First-principles data

Calculations on RbSmO2 (R-3m, no. 166) with r²SCAN (remark: without LO-TO splitting) yield a highest optical phonon frequency at Γ of 460 1/cm. Calculations on tetragonal Ba2YCu3O6 with r²SCAN (remark: without LO-TO splitting) yield a highest optical phonon frequency at Γ of 631 1/cm. With r²SCAN, we obtain for monoclinic iron germanide (remark: without LO-TO splitting) a highest optical phonon frequency at Γ of 301 1/cm. When FeGe (cubic B20, P213) is measured, the highest zone-centre phonon is 290 cm⁻¹ (single crystal, far-infrared reflectivity). With r2SCAN+rVV10, we obtain for BaSbBr (P21/m, no. 11) (remark: without LO-TO splitting) a highest optical phonon frequency at Γ of 146 1/cm. Calculations on Ba3Ir2H12 (P-3m1, no. 164) with r²SCAN (remark: without LO-TO splitting) yield a highest optical phonon frequency at Γ of 2055 1/cm. Calculations on Ba3Fe2PtO9 (P63mc, no. 186) with PBEsol+U (remark: without LO-TO splitting) yield a highest optical phonon frequency at Γ of 694 1/cm. With r²SCAN, we obtain for CaY2RhO6 (P21/c, no. 14) (remark: has imaginary modes; without LO-TO splitting) a highest optical phonon frequency at Γ of 653 1/cm. With r²SCAN, we obtain for BaCa2(PO4)2 (R-3, no. 148) (remark: without LO-TO splitting) a highest optical phonon frequency at Γ of 1056 1/cm. With r²SCAN, we obtain for BaBiO(BO3) (C2/m, no. 12) (remark: without LO-TO splitting) a highest optical phonon frequency at Γ of 1285 1/cm. Calculations on α-NaFeO2-type KCeS2 with r2SCAN+rVV10 (remark: without LO-TO splitting) yield a highest optical phonon frequency at Γ of 250 1/cm. With r2SCAN+rVV10, we obtain for Cs2CaEuBi2 (P-4m2, no. 115) (remark: without LO-TO splitting) a highest optical phonon frequency at Γ of 160 1/cm. Calculations on K2TiSi3O9 (R3, no. 146) with r²SCAN (remark: without LO-TO splitting) yield a highest optical phonon frequency at Γ of 1119 1/cm. With r²SCAN, we obtain for RbIO2F2 (Pca21) (remark: without LO-TO splitting) a highest optical phonon frequency at Γ of 853 1/cm. Calculations on Bi2Se2S (Immm, no. 71) with r2SCAN+rVV10 (remark: has imaginary modes; without LO-TO splitting) yield a highest optical phonon frequency at Γ of 223 1/cm. With r²SCAN, we obtain for rock-salt VN (Fm-3m) (remark: without LO-TO splitting) a highest optical phonon frequency at Γ of 456 1/cm. With r²SCAN, we obtain for Sr2Cu3O4Cl2 (I4/mmm, no. 139) (remark: without LO-TO splitting) a highest optical phonon frequency at Γ of 601 1/cm. With r²SCAN, we obtain for Y3O2(SeO3)2Cl (Pnma, no. 62) (remark: without LO-TO splitting) a highest optical phonon frequency at Γ of 868 1/cm. With r2SCAN+U, we obtain for NiSb2F8 (C2/c) (remark: without LO-TO splitting) a highest optical phonon frequency at Γ of 634 1/cm. Calculations on Tb2O(SeO3)2 (P42/ncm, no. 138) with r²SCAN (remark: without LO-TO splitting) yield a highest optical phonon frequency at Γ of 828 1/cm. With r²SCAN, we obtain for NbRhP (Pnma, no. 62) (remark: has imaginary modes; without LO-TO splitting) a highest optical phonon frequency at Γ of 394 1/cm. Calculations on GeV2O4F2 (Pnma, no. 62) with r2SCAN+U (remark: without LO-TO splitting) yield a highest optical phonon frequency at Γ of 829 1/cm. With r2SCAN+rVV10, we obtain for Ba2Ca2Bi2S (I4/mmm, no. 139) (remark: without LO-TO splitting) a highest optical phonon frequency at Γ of 378 1/cm. Calculations on KTl(CN)4 (potassium tetracyanothallate(III)) (I41/a, no. 88) with r²SCAN (remark: without LO-TO splitting) yield a highest optical phonon frequency at Γ of 2243 1/cm. With r²SCAN, we obtain for BaCF (C2/m) (remark: without LO-TO splitting) a highest optical phonon frequency at Γ of 1906 1/cm. Calculations on MgCr2Te4 (Fd-3m, no. 227) with r2SCAN+rVV10 (remark: without LO-TO splitting) yield a highest optical phonon frequency at Γ of 263 1/cm. Calculations on Y2FeC4 (Ibam, no. 72) with r²SCAN (remark: without LO-TO splitting) yield a highest optical phonon frequency at Γ of 1328 1/cm. With PBEsol+U, we obtain for SrRuO3 (SRO) (Cm, no. 8) (remark: without LO-TO splitting) a highest optical phonon frequency at Γ of 707 1/cm. Calculations on BaFeRuO6 (P312, no. 149) with r2SCAN+U (remark: has imaginary modes; without LO-TO splitting) yield a highest optical phonon frequency at Γ of 694 1/cm. Calculations on NiB2S4O16 (C2/c, no. 15) with r2SCAN+U (remark: without LO-TO splitting) yield a highest optical phonon frequency at Γ of 1377 1/cm. With PBEsol+U, we obtain for Sr2Pb2EuCu3O8 (P4/mmm) (remark: has imaginary modes; without LO-TO splitting) a highest optical phonon frequency at Γ of 630 1/cm. Calculations on InVSbO6 (C2/c, no. 15) with r2SCAN+U (remark: without LO-TO splitting) yield a highest optical phonon frequency at Γ of 730 1/cm. Calculations on Cu2MnSbS4 (I-42m, no. 121) with r²SCAN (remark: has imaginary modes; without LO-TO splitting) yield a highest optical phonon frequency at Γ of 299 1/cm.